crystal, symmetry, functional, average volume per atom [Å³/atom], experimental value
α-Sn, Fd-3m, AM05+SOC, 35, volume = 34.19 Å³/atom (diffraction)